DFT results

NiPtSnO6 (P4_2nm) was studied in HSE06, where its computed band gap equals 0.52 eV.

Within HSE06, PtTiO4 (I4_1md) is found to have a computed band gap of 2.33 eV.

In the lab, Al0.75Ga0.25N (alloy, wurtzite, P63mc) shows a band gap of 5.25 eV (film, 300 K, deep-UV photoluminescence). GaAl3N4 (Pmn2_1) was studied in HSE06, where its computed band gap equals 4.96 eV.

ZnRh3O6 (Cmmm) was studied in HSE06, where its computed band gap equals 0.00 eV.